First-principles data

## B2 MgTl
LDA results
volume: 22.7 Å³/atom
lab value: volume 23.88 Å³/atom (diffraction)

## ordered Ga0.5Al0.5P (R3m)
PBEsol results
isotropic shear modulus μ (Hill approximation): 49.22 GPa
VRH Young's modulus: 124.1 GPa
c11: 161.2 GPa
c12: 53.86 GPa
c13: 44.25 GPa

## NbRuSi (F-43m)
rev-vdW-DF2 results
volume: 17.2 Å³/atom

## ordered CdS0.5Se0.5 (P-4m2)
PBE0@PBE results
calculated direct band gap: 2.356 eV

## Li5Mg3 (Cmmm)
revPBE results
remark: doubtful: it includes the strain energy of another functional's geometry
ΔH_mix from the P63/mmc end members Mg and Li: -40.27 meV/atom

## BrF3Rb4 (Pm-3m)
PBEsol results
⟨ε_∞⟩: 2.209
polarization-averaged long-wavelength refractive index: 1.486
signed birefringence (n_ε − n_ω): 0.000

## CoCu2Ti (P4mm)
PBEsol results
remark: doubtful
electronic density of states near the Fermi level (within about 0.2 eV): 0.554 states/eV per atom
(ρλ)_c: 44.19 10⁻¹⁶ Ω m²

## face-centered cubic Au
PBEsol results
volume: 17.0 Å³/atom
lab value: volume 16.96 Å³/atom (diffraction)

## Cu2MoTi (P4mm)
LDA results
volume: 13.3 Å³/atom

## Li2CN2 (I4/mmm)
PW91 results
volume: 11.9 Å³/atom
lab value: volume 11.78 Å³/atom (diffraction)

## D022 VAl3 (I4/mmm), +1.5% uniaxial strain along [110]
PBEsol results
remark: doubtful
electronic density of states near the Fermi level (within about 0.2 eV): 0.209 states/eV per atom

## 3C-CSi (F-43m), -2% axial strain in the [001] direction
GFN1-xTB (tight binding) results
calculated VBM–CBM gap: 1.79 eV
lab value: unstrained CSi (3C, F-43m): band gap 2.3 eV (indirect)

## α-CsCl (Pm-3m), at 6 GPa
HSE06 results
calculated VBM–CBM gap: 6.21 eV
lab value: CsCl (Pm-3m) at ambient pressure: band gap 8.3 eV

## O3-NaScO2 (R-3m), -1% biaxial strain in the (0001) plane
PW91 results
volume: 11.8 Å³/atom
lab value: unstrained NaScO2 (R-3m): volume 11.77 Å³/atom (diffraction)

## BrRb (Fm-3m), in the KBr lattice
PBEsol results
calculated VBM–CBM gap: 4.58 eV
lab value: unstrained BrRb (Fm-3m): band gap 7.7 eV (single crystal)

## cubic AsB, (001) biaxial strain, ε_∥ = +3%, ε_⊥ = 0
WC results
directionally averaged hole effective mass (harmonic mean): 0.215 m0

## Mg2O3Zn (I4/mmm), (001) plane strained biaxially by +2.25%
rigid-ion Morse (force field) results
ΔE vs. the undeformed cell: 8.788 meV/atom
average of the two in-plane principal stresses (tension taken as positive): 6.287 GPa

## C2HfSi (P3m1), (0001) plane strained biaxially by +1.6%
revPBE results
electron effective mass m*: 0.35 m0

## L12 Pt3Zn (Pm-3m)
PET-OMAD-S (machine-learned potential) results
longitudinal acoustic velocity (polycrystalline average): 4.062 km/s
transverse sound velocity v_t of the polycrystalline aggregate: 1.938 km/s
θ_D from elastic constants: 266.1 K

## Al2Cu (Cmcm)
PBEsol results
volume: 14.3 Å³/atom
lab value: Al2Cu (I4/mcm): volume 14.96 Å³/atom (diffraction)

## diamond cubic Sn, (001) plane strained biaxially by -2%
r2SCAN results
electronic density of states near the Fermi level (within about 0.2 eV): 0.029 states/eV per atom
ΔE vs. the undeformed cell: 6.409 meV/atom
average of the two in-plane principal stresses (tension taken as positive): -1.488 GPa

## HfZn3 (Fm-3m)
r2SCAN results
bulk modulus K: 111 GPa

## CY2 (R-3m), 4.5 GPa
PBEsol results
cell parameter a: 3.501 angstrom
cell parameter along the c axis: 17.73 angstrom
mass density: 5.026 g/cm^3
⟨d_NN⟩: 2.422 angstrom
shortest center-to-vertex distance in the C coordination polyhedron: 2.422 angstrom
maximum distance from C to its first-shell neighbors: 2.422 angstrom
lab value: CY2 (R-3m) at ambient pressure: a = 3.616, c = 17.965 Å

## Lu (P63/mmc), at 1.5 GPa
PET-OMAD-S (machine-learned potential) results
remark: without LO-TO splitting
highest optical phonon frequency at Γ: 118 1/cm